Calculated properties

| formula | symmetry | system | functional | remark | result | lab value |
|---|---|---|---|---|---|---|
| B2 RuV | - | pressurized to 4 GPa | MS-PBEl | - | cell volume per atom 13 A^3/atom | RuV (Pm-3m) at ambient pressure: volume = 13.37 Å³/atom (diffraction) |
| AgIn2MnTe4 | No. 121 | - | PET-OMat-S (machine-learned potential) | - | VRH shear modulus G 8.99 GPa; isotropic Young's modulus in the Voigt–Reuss–Hill (VRH) scheme 24.64 GPa; stiffness matrix element C11 41.02 GPa; stiffness matrix element C12 26.50 GPa; stiffness matrix element C13 27.80 GPa; stiffness matrix element C33 38.40 GPa | - |
| Bi2K2SSc2 | No. 139 | - | PET-OMat-S (machine-learned potential) | doubtful: it includes the strain energy of another functional's geometry | E_form -0.9 eV atom⁻¹ | - |
| ordered Ge2.5Si2.5C2 | No. 160 | pressurized to 2 GPa | MACE-MPA-0 (machine-learned potential) | - | cell volume per atom 15 A^3/atom | - |
| NbPt2Se5Te | No. 156 | - | DFT-LDA | doubtful: it includes the strain energy of another functional's geometry | E_form -0.4 eV atom⁻¹ | - |
| CCaRu | No. 129 | - | GGA-PBEsol | - | cell volume per atom 19 A^3/atom | - |
| LaTlS2 | R-3m | on the lattice of ErTlS2 | GGA-PBEsol | - | average distance from each atom to its closest neighbor 2.854 angstrom; ⟨d⟩ from the La site to its 6 NNs 2.790 angstrom | - |
| As4Ga7P2Sb | No. 160 | - | HSE12s | - | computed direct band gap 0.581 eV | - |
| Ag2LiSe4Ta | No. 82 | uniaxial [100] strain of -4.5%, laterally clamped | GLLB-SC | doubtful | hole conductivity effective mass (directional harmonic mean) 1.248 mₑ | - |
| Ba2CdO3 | No. 139 | - | SevenNet-l3i5 (machine-learned potential) | - | E_form -2.0 eV atom⁻¹ | - |
| Mn3Sn | P63/mmc | +2.4% shear strain between [0001] and [1-100] | r2SCAN meta-GGA | - | computed energy band gap 0.0 eV | - |
| CaPbCu4O6 | P21/m | - | GGA-PBEsol | - | ν_VRH 0.348; isotropic aggregate V_P 3.943 km/s; v_t (polycrystal) 1.902 km/s; Θ_D (elastic) 270.5 K | - |